PbMn₄Nb in F4̄3m by HSE06 => density of states N(E) averaged over approximately EF ± 0.2 eV 0.511 states/eV per atom, spin polarization near the Fermi level -38.69 %, highest spin moment of any atom 4.149 μB
HfNb4 in C2/m by r2SCAN => crystal density 9.734 g/cm^3, mean nearest-neighbor separation 2.841 angstrom, cell parameter a 13.96 angstrom, b-axis length 4.646 angstrom, c lattice constant 2.925 angstrom, conventional unit cell angle β 98.37 deg
CuSn₂ in I4/mcm by PBEsol => average volume per atom 20 Å3/atom
InWHf₂ in P4/mmm by PBEsol => orientationally averaged ρλ figure of merit 14.93 10⁻¹⁶ Ω m², ρλ perpendicular to the c-axis 13.72 10⁻¹⁶ Ω m², ρ0λ along c 18.15 10⁻¹⁶ Ω m², Poisson's ratio (Voigt–Reuss–Hill average) 0.298, vL (polycrystal) 4.037 km/s, transverse sound velocity vt of the polycrystalline aggregate 2.167 km/s
ScNaSTe in Cc by r²SCAN+SOC => electron band mass 0.75 m_0
HfGe2 in Fddd by LDA (remark: doubtful: it includes the strain energy of another functional's geometry) => ΔEf -0.5 eV per atom
PtHfSi in Imm2 by PBEsol (remark: without LO-TO splitting) => highest optical phonon frequency at Γ 404 1/cm
half-Heusler TiPtGe in F-43m, +0.8% biaxial strain in the (001) plane by AM05 => average volume per atom 17 Å3/atom
AuLa₂LiO₂Se₂ in P4̄m2 by PBEsol => lowest zone-center optical phonon frequency (negative if imaginary) 34.91 1/cm
Al₄CuRu in R3̄m by PBEsol => ρλ perpendicular to the c-axis 9.439 10⁻¹⁶ Ω m², ρ0λ along c 22.89 10⁻¹⁶ Ω m², Poisson's ratio (Voigt–Reuss–Hill average) 0.314, vL (polycrystal) 6.117 km/s, transverse sound velocity vt of the polycrystalline aggregate 3.187 km/s, Debye temperature from elastic wave velocities 419.5 K
Ga₂AgLiS₄ in I4̄2m, +2.4% (001) biaxial strain by HSE06 => theoretical E_gap 2.4 eV
Au₂SbSn in Pm by PBEsol => mean bond length between the Sb site and its 7 nearest neighbours 2.982 angstrom
Ag₂Pb₂SeTeF₂ in P4mm by TASK => electron band mass 0.82 m_0
PtRh₂Ru in I4/mmm by HSE06 => density of states N(E) averaged over approximately EF ± 0.2 eV 0.834 states/eV per atom, mean Fermi velocity ⟨vF⟩ 5.867 10⁵ m/s
MgIn2SnO6 in R3, -0.5% uniaxial strain along [1-100] by r²SCAN+D3(BJ) => mean clamped-ion dielectric constant 4.009, isotropically averaged refractive index n(λ → ∞) 2.002
In2GeTe in I-42d, -0.8% biaxial strain in the (001) plane by PET-MAD-S 1.6 (machine-learned potential) => lowest zone-center optical phonon frequency (negative if imaginary) 38.56 1/cm
CsNaCdS2 in I-4m2 by SevenNet-0 (machine-learned potential) => average volume per atom 29 Å3/atom
Sn₂Ge₃SiN₈ in R3m, +1.5% uniaxial strain parallel to [0001] by HSE06 => theoretical E_gap 2.6 eV
Ga₂Rh₃Sr in P6/mmm by HSE06 => lowest zone-center optical phonon frequency (negative if imaginary) 50.98 1/cm
CuPdLaCa in Amm2 by r2SCAN => density of states N(E) averaged over approximately EF ± 0.2 eV 0.671 states/eV per atom, mean Fermi velocity ⟨vF⟩ 3.997 10⁵ m/s
ZnHg₂CdTeS₃ in Cm by HSE06 => ΔEf -0.5 eV per atom
SnGa₂Mn₆Si₃ in Cmmm by PBEsol => ΔEf -0.2 eV per atom
SnSi₅N₈ in Pm by LDA => ΔEf -1.1 eV per atom
PbTi₃ in Cmcm by LDA (remark: doubtful: it includes the strain energy of another functional's geometry) => ΔEf -0.1 eV per atom
stannite-type AZTS, +1.5% (001) biaxial strain by r2SCAN => average volume per atom 23 Å3/atom
Pt₃NiLa₄Si₄ in C2, pressurized to 0.5 GPa by HSE06 => theoretical E_gap 0.0 eV
ZrLi₂KCsTe₄ in P2 by HSE06 => ΔEf -1.2 eV per atom
Ga₇P₃As₃Sb in R3m, +1.2% uniaxial strain parallel to [0001] by PBEsol => average volume per atom 22 Å3/atom
elemental chlorine in P2₁/c by LDA (remark: without LO-TO splitting) => highest optical phonon frequency at Γ 434 1/cm; vs experiment: Cl (Cmce): highest zone-centre phonon 539 cm⁻¹ (Raman spectroscopy)
RbKSb2F8 in C2 by r2SCAN => average volume per atom 19 Å3/atom
ZnBeTe₂ in P4̄m2, +1.5% uniaxial strain parallel to [001] by LDA => theoretical E_gap 1.7 eV
Ag₂MgSiSe₄ in I4̄2m by PET-OMat-S (machine-learned potential) => c44 19.13 GPa, maximum zone-centre phonon frequency ω_max of the modelled cell 392.6 1/cm, Poisson's ratio (Voigt–Reuss–Hill average) 0.360, vL (polycrystal) 3.790 km/s, transverse sound velocity vt of the polycrystalline aggregate 1.775 km/s, Debye temperature from elastic wave velocities 201.2 K